Calculated properties

When undoped SnS (Pnma) is measured, the band gap is 1.01 eV (powder, diffuse reflectance spectroscopy).
Q: What does DFT-HSE06 give for a Zn-for-Sn substitution (Zn$_\text{Sn}$) in orthorhombic tin monosulfide (Pnma, No. 62) (sublattice concentration 1/16)?
A: The calculated widest band gap in the vicinity of the Fermi level is 1.450 eV and the calculated HOMO-LUMO gap is 1.450 eV.

Q: What does DFT-PBEsol give for Ba$_{2}$O$_{3}$Pd (Immm, No. 71)?
A: The density of states within about 0.2 eV of the Fermi energy is 0.156 states/eV per atom.

Task: estimate the DFT (LDA) result for a neutral Si vacancy in ZrPdSi (Pnma) (24-atom cell, from the pure elements) (remark: doubtful: it includes the strain energy of another functional's geometry).
Answer: energy of formation 3.9 eV

Q: What does optB88-vdW give for a Rh-for-Ir substitution (Rh$_\text{Ir}$) in CaIrO$_{3}$ (calcium iridate) (P6$_{3}$22, No. 182) (sublattice concentration 1/6)?
A: The density of states within about 0.4 eV of the Fermi energy is 0.431 states/eV per atom.

Task: estimate the DFT-PBEsol result for a (100) film of ZrIn3 (about 11 Å thick, with Al for the outermost In).
Answer: density of states within about 0.2 eV of the Fermi energy 0.679 states/eV per atom

Task: estimate the DFT-r2SCAN result for a S-for-N substitution (S$_\text{N}$) (site 4 of 4) in N$_{3}$Ti$_{5}$V (Cmmm, No. 65) (sublattice concentration 1/12).
Answer: density of states within about 0.4 eV of the Fermi energy 0.549 states/eV per atom

Task: estimate the PBEsol+DMFT result for the (001) facet of Ir$_{2}$NiO$_{6}$ (P4$_{2}$/mnm, No. 136) (13.9 Å thin film).
Answer: calculated band-gap energy 0.0 eV

Q: What does LAK give for PSSb$_{2}$Sc$_{4}$ (Cmmm, No. 65) (remark: doubtful: it includes the strain energy of another functional's geometry)?
A: The formation enthalpy is -1.2 eV per atom.